DFT results

Crystal; Space group; Case; Theory; Remark; Result; lab value
(001) LiScF4 surface; I41/a; t_film = 12.5 Å; r2SCAN+rVV10; -; E_vac − E_CBM 2.96 eV; -
Na3AsS4; Pmn21; -; LDA; -; "threshold energy for strong absorption (10 per micrometer) 2.837 eV; power reflection coefficient at 589 nm 15.23 %; optical constant n at 589 nm 2.280; optical extinction coefficient at a wavelength of 589 nm 0.000; optical constant n at 193 nm 2.129; optical extinction coefficient at a wavelength of 193 nm 1.967"; -
ZnGeO3; Pnma; B substituting for Ge, 1 in 8; HLE17; -; "net magnetic moment of the simulation cell (spin only) 0.997 μB; largest single-site spin moment (m_max) 0.481 μB"; -
Sc3Ru3Ge2Si; P-62m; (10-10) surface, 17.9 Å film; SevenNet-0 (machine-learned potential); -; surface energy per unit area 1.60 J m⁻²; -
SrCaYO3; C2/m; -; MACE-MPA-0 (machine-learned potential); -; V/N 15.7 A^3/atom; -
CuInTe2; I-42d; Cr substituting for In, 1 in 8; HSE06; -; "calculated max. energy gap near E_F 0.338 eV; net magnetic moment of the simulation cell (spin only) 2.988 μB; largest single-site spin moment (m_max) 3.704 μB"; undoped CuInTe2 (chalcopyrite, I-42d): band gap 0.95 eV (298 K)
La5Cu4Zn; P4/mmm; (101) surface, 7.1 Å film; r2SCAN; doubtful; density of states N(E) averaged over approximately E_F ± 0.2 eV 1.004 states/eV per atom; -
MoWB; P4/mbm; -; PBEsol; -; V/N 12.0 A^3/atom; -
Ca2AgBiSe4; P2/m; neutral Bi vacancy, 32-atom cell, from the pure elements; PBEsol; -; E_form 2.77 eV; -
(001) IrSb2 surface; P21/c; t_film = 12.2 Å; SCAN; -; WF 4.66 eV; -
MnGaGe; P4/nmm; -; PBEsol+DMFT; -; "largest lasting magnetic moment of any d shell in the paramagnetic regime 1.809 μB; largest instantaneous d-shell magnetic moment 2.518 μB"; -
Ca2Pd4Ge3Si; P-4m2; neutral antisite Ge on the Ca sublattice (Ge_Ca), pure-element reservoirs, 30-atom supercell; HSE06; doubtful: it includes the strain energy of another functional's geometry; E_form 3.27 eV; -
In3Ga2As4Sb; Cm; (010) surface, 6.4 Å film; HSE06; -; calculated minimum direct energy gap 1.266 eV; -
BaLaAu4; P6/mmm; (11-20) surface, 4.8 Å film; SOGGA; doubtful; density of states N(E) averaged over approximately E_F ± 0.2 eV 0.427 states/eV per atom; -
Zr5TaZn4; P4/mmm; neutral Zr vacancy defect (Vac_Zr) (site 1 of 3), pure-element reservoirs, 40-atom supercell; PBEsol; -; E_form 2.29 eV; -
Fe13Ge3; Pm-3m; -; r2SCAN; -; "density of states N(E) averaged over approximately E_F ± 0.4 eV 0.642 states/eV per atom; DOS spin polarization near E_F -44.19 %; largest single-site spin moment (m_max) 2.875 μB"; -
CsNiBr3; P63/mmc; neutral Br vacancy defect (Vac_Br), simulation box of 30 atoms; r2SCAN; -; "calculated max. energy gap near E_F 1.343 eV; calculated E_LUMO − E_HOMO 0.210 eV"; -
NpPd2Si2; I4/mmm; Zn substitutional on Si (Zn_Si), substitution level 1/10; LDA; "not the ground state; doubtful: it includes the strain energy of another functional's geometry"; substitutional energy 1.25 eV; -
VSe2; P-6m2; two-dimensional crystal, 3-layer stack; LDA; -; WF 5.80 eV; VSe2 (P-3m1): work function 5 eV (film, 1 layer, 300 K, synchrotron photoemission)
(010) IrPTe surface; Pca21; t_film = 6.1 Å; LDA; -; valence band maximum below the vacuum level 5.27 eV; -
(001) Cs2Hg3Ge2S8 surface; P-1; t_film = 8.5 Å; HSEsol; -; E_vac − E_CBM 3.42 eV; -
GeS2; Fdd2; Li substitutional on Ge (Li_Ge) (site 1 of 2), substitution level 1/12; PBEsol; -; calculated E_LUMO − E_HOMO 0.000 eV; -
Zn7Al; Fm-3m; Ge substitutional on Al (Ge_Al), substitution level 1/4; r2SCAN; -; substitutional energy 0.59 eV; -
ordered In0.4Al0.6P; C2; Sn substitutional on In (Sn_In), substitution level 1/6; MACE-MPA-0 (machine-learned potential); -; substitutional energy 0.59 eV; -
FeAg3F7; Cmmm; neutral F vacancy defect (Vac_F) (4-fold site), simulation box of 33 atoms; r2SCAN; not the ground state; "mean outward displacement of first-shell atoms from the defect site 0.018 Å; largest displacement of a host atom 0.483 Å"; -
Mg2SSe; I-42d; I substituting for S, 6.25% I; HSE06; -; "calculated max. energy gap near E_F 3.796 eV; calculated E_LUMO − E_HOMO 0.000 eV"; -
(11-20) V2Ru3Ge2 surface; R3m; t_film = 6.2 Å; r2SCAN+SOC; doubtful: it includes the strain energy of another functional's geometry; surface energy per unit area 2.25 J m⁻²; -
InGaAl3Sb5; Imm2; -; HSE06; -; calculated band gap E_g 1.27 eV; -
(101) LaCoSb2 surface; P4/nmm; t_film = 8.0 Å; r2SCAN; -; "density of states N(E) averaged over approximately E_F ± 0.2 eV 0.393 states/eV per atom; DOS spin polarization near E_F -9.81 %; largest single-site spin moment (m_max) 1.334 μB"; -
Nb2VWC3; R3m; neutral Nb vacancy defect (Va_Nb) (3-fold site), simulation box of 28 atoms; r2SCAN; -; "mean outward displacement of first-shell atoms from the defect site -0.059 Å; largest displacement of a host atom 0.102 Å"; -
Ba8RhAu4; R-3m; In substitutional on Au (In_Au) (site 1 of 2), substitution level 1/8; SOGGA; -; density of states N(E) averaged over approximately E_F ± 0.4 eV 0.810 states/eV per atom; -
CsLiSnCl6; P312; -; HSE06; -; "cell length a 6.595 Å; unit cell dimension c 7.818 Å; mass density 2.657 g cm⁻³; mean nearest-neighbour distance 2.580 Å; shortest nearest-neighbor distance 2.447 Å"; -